Within r2SCAN+rVV10, stannite SnZnAg$_2$S$_4$ is found to have a magnetic moment per atom of 0.00 μB per atom.
AgLaO$_2$ (P2/c) was studied in HSE06 hybrid DFT, where its magnetic moment per atom equals 0.00 μB per atom.
Within r2SCAN meta-GGA, BaLa2ZnTeS4 (I4/mcm) is found to have a magnetic moment per atom of 0.00 μB per atom.
Within DFT (PBEsol), NaMgPO4 (P63) is found to have a magnetic moment per atom of 0.00 μB per atom.
Within r2SCAN meta-GGA, WTaTi$_2$C$_4$ (R-3m) is found to have a magnetic moment per atom of 0.00 μB per atom.
Nb$_3$HfO$_6$ (R-3) was studied in HSE06 hybrid DFT, where its magnetic moment per atom equals 0.00 μB per atom.
Within r2SCAN meta-GGA, TlRhNbLi (F-43m) is found to have a magnetic moment per atom of 0.00 μB per atom.
Sc2GaSi (Amm2) was studied in r2SCAN meta-GGA, where its magnetic moment per atom equals 0.00 μB per atom.
ReRuB4 (Pmma) was studied in r2SCAN meta-GGA, where its magnetic moment per atom equals 0.00 μB per atom.
V$_3$TaTi$_6$O$_{22}$ (P1) was studied in r2SCAN+U, where its magnetic moment per atom equals 0.00 μB per atom.
Ga$_2$Se$_5$ (I4/m) was studied in HSE06 hybrid DFT, where its magnetic moment per atom equals 0.00 μB per atom.
Within r2SCAN+rVV10, InSmN$_2$ (R-3m) (remark: 4f moments left out) is found to have a magnetic moment per atom of 0.00 μB per atom.
Within HSE06 hybrid DFT, SnBaGeSbAs (Pm) is found to have a magnetic moment per atom of 0.00 μB per atom.
3C-RuBaO$_3$ was studied in r2SCAN meta-GGA, where its magnetic moment per atom equals 0.44 μB per atom. In the lab, it shows a saturation moment per atom of 0.16 μB (3C cubic perovskite).
LiPt2In2Sn (P63/mmc) was studied in r2SCAN meta-GGA, where its magnetic moment per atom equals 0.00 μB per atom.
Within r2SCAN+U, V$_2$FeO$_6$ (P2$_1$/c) (remark: the magnetic order is undecided) is found to have a magnetic moment per atom of 0.00 μB per atom.
InCu$_2$LiS$_4$ (I-4) was studied in r2SCAN+rVV10 (remark: the magnetic order is undecided), where its magnetic moment per atom equals 0.09 μB per atom.
ScMg$_2$CuTe$_4$ (I-42m) was studied in r2SCAN+rVV10, where its magnetic moment per atom equals 0.00 μB per atom.
Within r2SCAN+U, PtNiO$_2$ (Pmna) is found to have a magnetic moment per atom of 0.00 μB per atom.
Within r2SCAN+U, Y4Cr2NbSbO14 (C2/m) (remark: the magnetic order is undecided) is found to have a magnetic moment per atom of 0.27 μB per atom.
Within r2SCAN meta-GGA, Ga$_{12}$MgO$_{19}$ (R-3) is found to have a magnetic moment per atom of 0.00 μB per atom.
CdHf$_2$N (P6$_3$/mmc) was studied in r2SCAN meta-GGA, where its magnetic moment per atom equals 0.00 μB per atom.
PtGeS (Pca2$_1$) was studied in r2SCAN+rVV10, where its magnetic moment per atom equals 0.00 μB per atom.
Within r2SCAN meta-GGA, CoScTe (F-43m) is found to have a magnetic moment per atom of 0.00 μB per atom.
ZnAu$_5$Si (P4/mmm) was studied in r2SCAN meta-GGA, where its magnetic moment per atom equals 0.00 μB per atom.
OsTeSe (P21/c) was studied in r2SCAN+rVV10, where its magnetic moment per atom equals 0.00 μB per atom.
Within r2SCAN meta-GGA, Al$_5$CoTe$_3$O$_{18}$ (Cmm2) is found to have a magnetic moment per atom of 0.00 μB per atom.
ReHfAl$_5$BeLa$_4$Sr$_4$O$_{24}$ (Cm) was studied in r2SCAN meta-GGA, where its magnetic moment per atom equals 0.00 μB per atom.
In$_4$Ca$_2$As$_3$P (P3m1) was studied in r2SCAN+rVV10, where its magnetic moment per atom equals 0.00 μB per atom.
Ga$_2$Pt$_2$Lu (P-3m1) was studied in r2SCAN meta-GGA, where its magnetic moment per atom equals 0.00 μB per atom.
W$_3$B$_4$ (Immm) was studied in r2SCAN meta-GGA, where its magnetic moment per atom equals 0.00 μB per atom.
PbSn3O8 (P2/m) was studied in r2SCAN+rVV10, where its magnetic moment per atom equals 0.00 μB per atom.